DFT results

| Crystal | Symmetry | lab value | Functional | Mean atomic volume [Å3/atom] |
|---|---|---|---|---|
| Ga2S3 | Cm | Ga2S3 (Cc): volume 21.34 Å³/atom (294 K, diffraction) | r2SCAN+rVV10 | 23 |
| Cs1 I4 Na2 Rb1 | P2/m, No. 10 | - | r2SCAN+rVV10 | 42 |
| CsK2PbCl5 | Immm | - | r2SCAN+rVV10 | 35 |
| Cr1 O6 Pu1 Rb1 | P21, No. 4 | - | r²SCAN | 19 |
| Ag2 Ba3 In4 | C2/m, No. 12 | - | r²SCAN | 32 |
| Al6 Co1 Sr1 | P4/mmm, No. 123 | - | r²SCAN | 19 |
| Dy1 Li3 Pm2 Te6 | C2/m, No. 12 | - | r2SCAN+rVV10 | 29 |
| Sc3AuAl3Si2 | P-62m | - | r²SCAN | 17 |
| C12H24Cl2CuN4O18Sr2 | P-1 | - | r2SCAN+rVV10 | 10 |
| As4 La2 Pd3 Ru1 | P-4m2, No. 115 | - | r²SCAN | 19 |
| Ba3 Pd2 Sb4 | C2/m, No. 12 | - | r2SCAN+rVV10 | 30 |
| C5H4Br2S4 | P21/c, No. 14 | volume 17.46 Å³/atom (294 K, diffraction) | r2SCAN+rVV10 | 16 |
| F8 Np1 Rb2 | I4/mmm, No. 139 | - | r²SCAN | 22 |
| Li2LaNpF8 | I-4 | - | r²SCAN | 14 |
| Hf1 N1 Sn1 Zr1 | P-6m2, No. 187 | - | r²SCAN | 17 |
| Au1 S2 Ta14 | R-3, No. 148 | - | r²SCAN | 17 |
| Cu1 K1 O9 P3 | P1, No. 1 | - | r2SCAN+U | 15 |
| Nb1 Si1 V2 | Cmcm, No. 63 | - | r²SCAN | 15 |
| Hf2 Pd9 Zn1 | P4/mmm, No. 123 | - | r²SCAN | 15 |
| Fe1 Ge1 Ta1 | Pnma, No. 62 | - | r²SCAN | 15 |
| La4InC | Cmcm | - | r²SCAN | 31 |
| Ir2 Mg2 Si1 | P4/mbm, No. 127 | - | r²SCAN | 16 |
| Co1 Li4 O6 Ti1 | C2, No. 5 | - | r2SCAN+U | 8 |
| S1 Sc4 Si1 Te2 | P2/m, No. 10 | - | r²SCAN | 22 |